Calculations on alpha-TeO2 with r2SCAN with independent particles and HSE06's gap yield an IPA optical dielectric constant of 4.86, an Abbe number of 19.8, a difference in optical absorption threshold between polarizations of 0.00 eV and an absorption coefficient at 589 nm of 0.00 per μm. Measurements on it find an electronic permittivity of 5.38 (alpha, tetragonal paratellurite, single crystal, along c, 300 K, FT-IR reflectance).
Calculations on anti-Ruddlesden–Popper Ba4As2O with r2SCAN with independent particles and r2SCAN's gap yield an IPA optical dielectric constant of 7.95 and a difference in optical absorption threshold between polarizations of 0.55 eV.
With r2SCAN+rVV10 with independent particles and HSE06's gap, we obtain for BSeCl (Amm2) an IPA optical dielectric constant of 4.18, a difference in optical absorption threshold between polarizations of 1.12 eV, a theoretical maximum solar cell efficiency for a film 500 nm thick of 8.0 % and an absorption coefficient at 589 nm of 0.00 per μm.
Calculations on Ca3SbP (Pm-3m) with r2SCAN+rVV10 with independent particles and HSE06's gap yield an IPA optical dielectric constant of 9.69, a difference in optical absorption threshold between polarizations of 0.00 eV and an absorption coefficient at 589 nm of 20.75 per μm.
Calculations on Cd3Ga4MoO12 (Ia-3) with r2SCAN with independent particles and HSE06's gap yield an IPA optical dielectric constant of 4.79, an Abbe number of 10.3, a difference in optical absorption threshold between polarizations of 0.00 eV, a theoretical maximum solar cell efficiency for a film 500 nm thick of 4.7 % and an absorption coefficient at 589 nm of 0.00 per μm.
Calculations on Zn2SnGeAs4 (I-4) with r2SCAN with independent particles and r2SCAN's gap yield an IPA optical dielectric constant of 14.11 and a difference in optical absorption threshold between polarizations of 0.02 eV.
With r2SCAN+rVV10 with independent particles and r2SCAN+rVV10's gap, we obtain for demicheleite-(Cl) (BiSCl) an IPA optical dielectric constant of 8.13 and a difference in optical absorption threshold between polarizations of 0.17 eV.
With an independent-particle absorption spectrum (r2SCAN+D3, shifted to HSE06's gap), we obtain for GaSrSiH (P-3m1) an IPA optical dielectric constant of 13.00, an absorption coefficient at 1310 nm of 2.41 per μm, a difference in optical absorption threshold between polarizations of 0.02 eV and a calculated absorption onset offset E_onset − E_g of 0.20 eV.
With r2SCAN+D4 with independent particles and r2SCAN+D4's gap, we obtain for LuLaCCl2 (P3m1) an IPA optical dielectric constant of 7.24 and a difference in optical absorption threshold between polarizations of 0.09 eV.
With r2SCAN+D4 with independent particles and r2SCAN+D4's gap, we obtain for ZnLuCCl (P-3m1) an IPA optical dielectric constant of 7.09 and a difference in optical absorption threshold between polarizations of 0.60 eV.
With r2SCAN+rVV10 with independent particles and HSE06's gap, we obtain for Ta2Hg3O2F8 (P-1) an IPA optical dielectric constant of 4.56, a difference in optical absorption threshold between polarizations of 1.77 eV, a theoretical maximum solar cell efficiency for a film 500 nm thick of 17.4 % and an absorption coefficient at 589 nm of 0.00 per μm.
With r2SCAN with independent particles and r2SCAN's gap, we obtain for AuSr2O3 (C2/m) an IPA optical dielectric constant of 6.68 and a difference in optical absorption threshold between polarizations of 1.08 eV.
With r2SCAN with independent particles and HSE06's gap, we obtain for Ti2CaSrO6 (Cmcm) an IPA optical dielectric constant of 4.99, an Abbe number of 18.4, a difference in optical absorption threshold between polarizations of 0.06 eV and an absorption coefficient at 589 nm of 0.00 per μm.
With an independent-particle absorption spectrum (r2SCAN, shifted to HSE06's gap), we obtain for Au2NaKH6 (P4/m) an IPA optical dielectric constant of 4.37, an IPA birefringence Δn(0) in the static limit of 0.109, a static refractive index in the independent-particle approximation of 2.09, an Abbe number of 9.9, a difference in optical absorption threshold between polarizations of 0.40 eV and a calculated absorption onset offset E_onset − E_g of 0.23 eV.
With r2SCAN+rVV10 with independent particles and r2SCAN+rVV10's gap, we obtain for AlGaSb2 (R3m) an IPA optical dielectric constant of 12.78 and a difference in optical absorption threshold between polarizations of 0.21 eV.
Calculations on Au3CsSe2 (P-3m1) with an independent-particle absorption spectrum (r2SCAN+rVV10, shifted to HSE06's gap) yield an IPA optical dielectric constant of 6.48, a difference in optical absorption threshold between polarizations of 0.04 eV and a calculated absorption onset offset E_onset − E_g of 0.20 eV.
Calculations on NbKO2 (P-6m2) with an independent-particle absorption spectrum (r2SCAN, shifted to HSE06's gap) yield an IPA optical dielectric constant of 7.37, an IPA birefringence Δn(0) in the static limit of 0.863, a static refractive index in the independent-particle approximation of 2.72 and a calculated absorption onset offset E_onset − E_g of 0.51 eV.
With r2SCAN with independent particles and r2SCAN's gap, we obtain for hexagonal Li3Sb an IPA optical dielectric constant of 7.61 and a difference in optical absorption threshold between polarizations of 0.21 eV.
With r2SCAN+rVV10 with independent particles and HSE06's gap, we obtain for Zn4InGaO7 (P63/mmc) an IPA optical dielectric constant of 3.70, an Abbe number of 15.6, a difference in optical absorption threshold between polarizations of 0.30 eV, a theoretical maximum solar cell efficiency for a film 500 nm thick of 5.9 % and an absorption coefficient at 589 nm of 0.00 per μm.
With r2SCAN+rVV10 with independent particles and HSE06's gap, we obtain for SnMgSeBr2 (Cmcm) an IPA optical dielectric constant of 5.35, an Abbe number of 12.8, a difference in optical absorption threshold between polarizations of 0.38 eV, a theoretical maximum solar cell efficiency for a film 500 nm thick of 2.7 % and an absorption coefficient at 589 nm of 0.00 per μm.
With r2SCAN with independent particles and HSE06's gap, we obtain for ScSBr (P42/mmc) an IPA optical dielectric constant of 5.25, a difference in optical absorption threshold between polarizations of 0.11 eV, a theoretical maximum solar cell efficiency for a film 500 nm thick of 2.6 % and an absorption coefficient at 589 nm of 0.00 per μm.
Calculations on CsSnI3 (P4/mbm) with r2SCAN+rVV10 with independent particles and HSE06's gap yield an IPA optical dielectric constant of 7.15, a difference in optical absorption threshold between polarizations of 0.32 eV and an absorption coefficient at 589 nm of 18.82 per μm.
Calculations on BaCsAs (F-43m) with an independent-particle absorption spectrum (r2SCAN+rVV10, shifted to HSE06's gap) yield an IPA optical dielectric constant of 6.60, an IPA birefringence Δn(0) in the static limit of 0.000, a static refractive index in the independent-particle approximation of 2.57, a difference in optical absorption threshold between polarizations of 0.00 eV and a calculated absorption onset offset E_onset − E_g of 0.34 eV.
Calculations on TaO(PO4) (Pnma) with r2SCAN with independent particles and HSE06's gap yield an IPA optical dielectric constant of 3.20, an Abbe number of 29.2, a difference in optical absorption threshold between polarizations of 0.60 eV and an absorption coefficient at 589 nm of 0.00 per μm.